First-principles data

Q: What does HISS give for AgNi8CuSn2 (space group P3m1)?
A: The atomic volume is 12.4 A^3/atom.

Q: What does HSE06 give for KNa2YCl6 (space group R3, rhombohedral)?
A: The computed direct gap Eg,dir is 6.877 eV.

Task: estimate the DD-RSH-CAM result for GeS2 (space group I-42d, tetragonal) (+1% biaxial strain in the (100) plane).
Answer: computed band gap 4.50 eV
As measured, unstrained GeS2 (amorphous) has an optical gap of 3.2 eV (298 K, approximate).

Q: What does LDA give for V2Pt2Se5Te3 (space group P3m1, trigonal)?
A: The net magnetic moment μ is 0.20 Bohr magnetons per atom.

Q: What does PBEsol give for TiVNi2Si4 (space group P4/mmm, tetragonal) (P4/mmm order with 33% unlike pairs)?
A: The atomic volume is 12.1 A^3/atom.

Q: What does r2SCAN give for ZnO (space group Pm-3m, cubic)?
A: The density ρ is 7.247 g cm⁻³, the mean distance to the closest neighbouring atom is 2.296 Å, the a is 2.652 Å and the avg. NN distance at the Zn site (8 neighbors) is 2.296 Å.
Experiment gives ZnO (zincite, P63mc) a density of 5.68 g/cm³ (specific gravity).

Q: What does LAK give for LiAlSiGeO6 (space group P2) (+1% biaxial strain in the (010) plane) (remark: doubtful: the cell isn't fully relaxed)?
A: The hole effective mass (harmonic mean over directions) is 2.488 mₑ, the E_strained − E_unstrained is 0.996 meV per atom and the direction-averaged in-plane stress σip (positive for tension) is 1.143 GPa.

Q: What does HSE06 give for InAl4N2P3 (space group I-4m2, tetragonal) (remark: doubtful)?
A: The computed band gap is 0.28 eV.

Q: What does PET-MAD-S 1.6+D3(BJ) (machine-learned potential) give for C6Al2Cl10N2Te4 (space group P-1, triclinic)?
A: The atomic volume is 24.9 A^3/atom.

Q: What does PBEsol give for HfIr (space group P4/mmm)?
A: The B0 is 227 GPa.

Q: What does PBEsol give for PtFe4Ni3 (space group C2, monoclinic)?
A: The net magnetic moment μ is 1.59 Bohr magnetons per atom.

Q: What does TM give for Mn3Pt (space group Pm-3m, cubic) (spins parallel) (remark: doubtful: the cell isn't fully relaxed)?
A: The net magnetic moment μ is 0.71 Bohr magnetons per atom.

Task: estimate the r2SCAN result for Sc2GeO4 (space group Fd-3m, cubic) (at 16 GPa).
Answer: computed band gap 1.72 eV

Task: estimate the r2SCAN result for ordered TlBr0.8I0.2 (space group C2/m, monoclinic) (+3% biaxial strain in the (001) plane).
Answer: a 16.28 Å, b-axis lattice constant 4.927 Å, unit-cell edge length c 11.11 Å, density ρ 6.227 g cm⁻³, mean distance to the closest neighbouring atom 3.357 Å and minimum first-shell coordination distance d_min of Tl 3.326 Å

Q: What does LDA give for Zr4GaSi (space group I422) (at 3 GPa)?
A: The computed band gap is 0.00 eV.

Task: estimate the LDA result for SnSe (space group P6_3mc, hexagonal).
Answer: atomic volume 31.8 A^3/atom
In the lab, SnSe (Fm-3m) shows a volume of 27.27 Å³/atom (diffraction).

Task: estimate the HSE06 result for Cs2H2Te (space group C2/c, monoclinic) (+2% biaxial strain in the (010) plane, other dimensions held).
Answer: electron band mass 0.63 mₑ

Q: What does PBEsol give for Cs2AuBi (space group Cmcm, orthorhombic)?
A: The computed band gap is 0.89 eV.

Task: estimate the LAK result for ordered Pt3Al0.5In0.5 (space group P4/mmm, tetragonal) (P4/mmm order with 67% unlike pairs).
Answer: computed band gap 0.00 eV

Task: estimate the PBEsol+D3 result for NaClF6 (space group R-3, rhombohedral).
Answer: computed band gap 2.81 eV

Task: estimate the PET-OMat-S (machine-learned potential) result for PtMoO4 (space group P2/c, monoclinic) (remark: without LO-TO splitting).
Answer: highest optical phonon frequency at Γ 620 cm^-1

Q: What does rVV10 give for C9H8BrNTe (space group P-1, triclinic)?
A: The electron band mass is 1.61 mₑ.

Q: What does vdW-DF-C09 give for 1T-HfS2 (space group P-3m1, trigonal)?
A: The electron band mass is 0.52 mₑ.

Q: What does r2SCAN give for Rb3CoH6 (space group Fm-3m)?
A: The computed direct gap Eg,dir is 2.524 eV.

Task: estimate the OFR2 result for Ca2Rh (space group Pnma) (remark: doubtful: it includes the strain energy of another functional's geometry).
Answer: ΔEf -0.24 eV atom⁻¹

Q: What does PBEsol give for MgIr2Sn2 (space group Pmmn, orthorhombic)?
A: The D(E) averaged from about 0.2 eV below to about 0.2 eV above EF is 0.416 states/eV per atom, the Hill shear modulus is 57.02 GPa, the Young's modulus E in the Hill approximation is 150.6 GPa, the total-energy difference E − E_P-3m1 is -19.15 meV per atom, the Poisson's ratio (Hill) is 0.320 and the polycrystalline P-wave velocity is 4.329 km s⁻¹.

Q: What does PET-OMat-S (machine-learned potential) give for HfTi5Ga4 (space group P4/m)?
A: The ΔEf is -0.41 eV atom⁻¹.

Q: What does PET-OMat-S (machine-learned potential) give for Mn6S3SeTe2 (space group Cm)?
A: The B0 is 39 GPa.

Q: What does r²SCAN+rVV10 give for W4SeTe7 (space group Pm) (remark: doubtful)?
A: The hole effective mass (harmonic mean over directions) is 1.251 mₑ.

Task: estimate the HSE06 result for S (space group Pm-3m, cubic).
Answer: D(E) averaged from about 0.2 eV below to about 0.2 eV above EF 0.382 states/eV per atom

Task: estimate the DD-r²SCANH result for C8H5ClN4 (space group P-1, triclinic) (-0.5% biaxial strain in the (001) plane).
Answer: computed direct gap Eg,dir 5.348 eV

Task: estimate the MACE-MPA-0 (machine-learned potential) result for BaBiSe3 (space group P-1, triclinic) (remark: without LO-TO splitting).
Answer: highest optical phonon frequency at Γ 168 cm^-1